First-principles data

BiAgLi<sub>2</sub> (Fm-3m) was studied in DFT (PBE), where its enthalpy of formation equals -0.4 eV/atom.
Within DFT-LDA, CdI2-type FeBr2 (P-3m1) (-0.5% uniaxial strain along [11-20]) is found to have an average volume per atom of 22 Å³ per atom. When unstrained FeBr2 (P-3m1) is measured, the volume is 25.63 Å³/atom (293 K, diffraction).
LiBe2SiGe (P4/nmm) was studied in PET-OMAD-S (machine-learned potential) (remark: without LO-TO splitting), where its highest optical phonon frequency at Γ equals 665 cm⁻¹.
NiLa<sub>2</sub>SiO<sub>6</sub> (P4/mmm) was studied in MACE-MPA-0 (machine-learned potential) (remark: not the ground state), where its min. optical phonon freq. at Γ (imag. as negative) equals -170.5 cm⁻¹.
Within MACE-MPA-0 (machine-learned potential), PbSrTa2O6 (P4/mmm) is found to have an average volume per atom of 14 Å³ per atom.
Within r2SCAN+D3(BJ), GaS (P-6m2) (at the lattice parameters of GaSe) is found to have a harmonic average of the effective mass of holes over crystal directions of 0.600 m0.
Ni<sub>5</sub>Pt (Cmmm) (magnetic ordering: ferromagnetic) was studied in DFT (PBEsol) (remark: doubtful: it includes the strain energy of another functional's geometry), where its enthalpy of formation equals 0.0 eV/atom.
antifluorite Mg<sub>2</sub>Ge (Fm-3m) was studied in DFT (PBEsol) (remark: doubtful: the gap is so narrow that the bands may be crossed or inverted), where its theoretical E<sub>g</sub> (direct) equals 1.050 eV. In experiments on it, the smallest direct gap is 1.64 eV (antifluorite, E0 transition at k = 0, tentative assignment, electroreflectance).
Within DFT (PBE), Sn<sub>2</sub>GaY<sub>2</sub>As (Amm2) (-2.4% uniaxial deformation along [100]) is found to have a theoretical bandgap of 0.0 eV.
Within r2SCAN+rVV10, Cd<sub>2</sub>SSe (P-4m2) is found to have a θ<sub>D</sub> from elastic constants of 191.9 K.
ZnInGaTe4 (C2) was studied in PET-OMat-S (machine-learned potential), where its modulus of rigidity (Hill average) equals 16.14 GPa, its modulus of elasticity (Hill average) equals 40.38 GPa, its Hill-averaged Poisson ratio equals 0.251, its polycrystalline P-wave velocity equals 2.996 km s⁻¹, its polycrystalline transverse sound velocity equals 1.727 km s⁻¹ and its θ<sub>D</sub> from elastic constants equals 177.4 K.
Within hybrid DFT (HSE06), a sheet of BiSbSTe<sub>2</sub> (+0.5% in-plane biaxial strain) (remark: doubtful: the k-points may have missed a band edge, or a crossing of bands) is found to have a theoretical bandgap of 1.2 eV.
Within HSEsol, SnSi7C8 (R3m) is found to have a theoretical bandgap of 1.1 eV.
TaMoSSe3 (P3m1) (-0.5% biaxial strain in the (0001) plane) was studied in DFT (PBE), where its theoretical bandgap equals 0.0 eV.
A two-dimensional crystal of GeBiSbTe4 was studied in DFT (PBE), where its E<sub>vac</sub> − E<sub>CBM</sub> equals 4.2 eV.
Within PBE+U, Bi2FeAlO6 (P4/mmm) (at 12 GPa) (remark: doubtful) is found to have a max. atomic spin moment m<sub>s</sub> of 4.120 μB.